With DFT (r2SCAN), we obtain for YRu<sub>3</sub>B<sub>2</sub> (space group P6/mmm, hexagonal) a unit-cell parameter a of 5.474 angstrom, a c-axis lattice parameter of 3.022 angstrom, a calculated density of 8.762 g cm⁻³ and an avg. NN distance r<sub>NN</sub> of 2.325 angstrom. In experiments on it, a = 5.483, c = 3.022 Å (295 K, powder X-ray diffraction).
With r2SCAN+rVV10, we obtain for Sn<sub>2</sub>Si<sub>5</sub>C<sub>4</sub>Ge<sub>3</sub> (space group R3m, rhombohedral) (0.5 GPa) a unit-cell parameter a of 3.190 angstrom, a c-axis lattice parameter of 78.02 angstrom, a calculated density of 4.663 g cm⁻³, an avg. NN distance r<sub>NN</sub> of 2.096 angstrom, a minimum first-shell distance around Si of 1.798 angstrom and a maximum first-shell bond length around silicon of 2.479 angstrom.
With hybrid DFT (HSE06), we obtain for chalcopyrite AgAlS<sub>2</sub> a unit-cell parameter a of 5.737 angstrom, a c-axis lattice parameter of 10.38 angstrom, a calculated density of 3.870 g cm⁻³, an avg. NN distance r<sub>NN</sub> of 2.338 angstrom, a minimum first-shell distance around S of 2.258 angstrom and a maximum first-shell bond length around sulfur of 2.576 angstrom. Measurements on it find a = 5.707, c = 10.28 Å (chalcopyrite, 298 K) and a density of 3.94 g/cm³ (chalcopyrite).
With rev-vdW-DF2, we obtain for Mo<sub>2</sub>STe<sub>3</sub> (space group P3m1, trigonal) (under biaxial strain of +2% in the (0001) plane) a unit-cell parameter a of 3.520 angstrom, a c-axis lattice parameter of 27.00 angstrom, a calculated density of 6.957 g cm⁻³, an avg. NN distance r<sub>NN</sub> of 2.652 angstrom, a minimum first-shell distance around S of 2.478 angstrom and a maximum first-shell bond length around sulfur of 2.479 angstrom.